1. gallium phosphide in P6₃/mmc, at 2 GPa: HSE12s cell volume per atom 16.5 A^3/atom; vs experiment: GaP (F-43m) at ambient pressure: volume 20.24 Å³/atom (diffraction)
2. GeSi₃C₃Sn in Pmm2: r2SCAN+rVV10 cell volume per atom 15.2 A^3/atom
3. RuGa₂ in P4/mmm: GAM formation energy -0.34 eV/atom; vs experiment: RuGa2 (Fddd): formation enthalpy -123 kJ/mol (give or take 0.017, by direct synthesis calorimetry)
4. MgHgZnSSe2 in Cc: TPSSh calculated Eg 1.69 eV
5. Cd2Zn5Te7 in R3m: MACE-MPA-0 (machine-learned potential) Hill shear modulus 16.81 GPa, Hill-averaged Young's modulus 44.44 GPa, single-crystal elastic constant C11 68.25 GPa, single-crystal elastic constant C12 29.79 GPa, single-crystal elastic constant C13 25.23 GPa, single-crystal elastic constant C33 77.74 GPa
6. MgZnSn₂Sb₄ in I-4, at 4.5 GPa: HSE06 calculated Eg 0.94 eV
7. ordered MnS₀.₂₅Te₀.₇₅ in R3m: GAM (remark: not the ground state) largest atomic spin magnetic moment 4.534 μ_B
8. lithium tetraselenophosphate in Pmn2₁: PBEsol formation energy -0.75 eV/atom
9. Cu₂TeBr₆ in R-3, -2.4% axial strain in the [1-100] direction: optPBE-vdW cell volume per atom 29.7 A^3/atom
10. Ca₄YScSe₆ in C2/m: r2SCAN-L formation energy -2.04 eV/atom
11. Ca₄B₂O₆BrCl in P3m1: optB88-vdW (remark: doubtful: it includes the strain energy of another functional's geometry) formation energy -3.05 eV/atom
12. MgGa₂Ge₂ in I4/mmm: r2SCAN+SOC formation energy 0.18 eV/atom
13. PdAl₄Si in P4/mmm: HSE06 cell volume per atom 17.4 A^3/atom
14. K2Li2ZrTe4 in C222: HSE06 calculated Eg 2.20 eV
15. TlHSe in P-1: r2SCAN+D3(BJ) (remark: without LO-TO splitting) highest phonon wavenumber at q = 0 (without LO–TO splitting) 4345 1/cm
16. Rh3PdGa2 in P-3m1: HSE06 calculated Eg 0.00 eV
17. Sr2OsGa in R3m: GAM formation energy 0.30 eV/atom
18. monoclinic WO3 in P21/c, -3% uniaxial strain along [100]: r²SCAN maximum first-shell bond length around tungsten 2.204 Å, mean strain normal to the load axis 0.951 %
19. CdHgZnS3 in Imm2: LDA calculated minimum vertical band gap 0.507 eV
20. RuPt in P4/nmm: r²SCAN Debye characteristic temperature from elastic data 395.6 K
21. RbClF in I4/mmm: HSE06 calculated Eg 4.75 eV
22. ZnY₂F₈ in C2/m: B3LYP minimum optical phonon frequency ω_min at the Γ point (imaginary modes negative) 97.97 1/cm
23. Sr₂PtZn in Amm2: PET-OMAD-S (machine-learned potential) Hill shear modulus 19.80 GPa, Hill-averaged Young's modulus 50.60 GPa, Hill-averaged Poisson ratio 0.277, longitudinal sound velocity vl (polycrystalline) 3.120 km s⁻¹, S-wave velocity of the polycrystalline material 1.731 km s⁻¹, Debye characteristic temperature from elastic data 190.5 K
24. potassium tantalate in Pm-3m, +2.4% [001]/[110] shear strain: SCAN energy difference ΔE with respect to the unstrained lattice 2.503 meV atom⁻¹, shear stress τ 2.628 GPa